Simulation summary

Crystal, Symmetry, Case, Functional, Remark, Result, measured
Mg5Se2Te3, C2/m, "neutral Te vacancy (site 2 of 2), 40-atom cell", PBE, doubtful, total magnetization of the cell 0.497 Bohr magnetons; largest on-site spin moment 0.009 Bohr magnetons, -
ScInAlN3, P3m1, "neutral Al vacancy, 24-atom cell", PBEsol, "doubtful: the moment doesn't fit the electron count, so bands are partly filled on this k-mesh", total magnetization of the cell 1.25 Bohr magnetons; largest on-site spin moment 0.259 Bohr magnetons, -
VLaN2F2 (110), "Imma, no. 74", d_slab = 8.0 Å, PET-MAD-S 1.6 (machine-learned potential), -, surface energy 0.69 J/m^2, -
zinc-blende GaSb (110), -, d_slab = 8.6 Å, PBE+D3(BJ), -, electron affinity (EA) 3.97 eV, "electron affinity = 4.06 eV (single crystal, (110) face, photoelectric threshold minus gap)"
elpasolite AlNaK2F6, -, "point defect V_F^{×}, periodic cell with 40 atoms", r²SCAN, -, mean outward relaxation of the nearest neighbours around the defect -0.011 Å; largest displacement of a host atom 0.040 Å, -
Na2Te (010), "Pnma, no. 62", d_slab = 9.6 Å, PBE0@PBE, -, calculated band gap Eg 3.02 eV, -
SnZrS2Se2, "P3m1, no. 156", -, HSE06, -, calculated largest energy gap near the Fermi level 1.272 eV; calculated energy gap between occupied and unoccupied states 1.272 eV, -
HfTiV2O8, Immm, -, PBE, -, average distance from Hf to its 6 nearest neighbors 2.070 Å, -
RhCo2, P-3m1, -, PET-OMat-S (machine-learned potential), -, C44 87.92 GPa, -
layered hexagonal AlN, -, "point defect S_N, on 1 of 24 sublattice sites", SevenNet-l3i5 (machine-learned potential), -, substitution energy E_sub 3.86 eV, -
PdCs2F6, "Fm-3m, no. 225", -, PBEsol, -, volume per atom 20.0 Å³/atom, volume = 20.25 Å³/atom (diffraction)
TiWCo4, P-6m2, -, PBE, doubtful, total magnetic moment per atom 0.36 Bohr magnetons per atom, -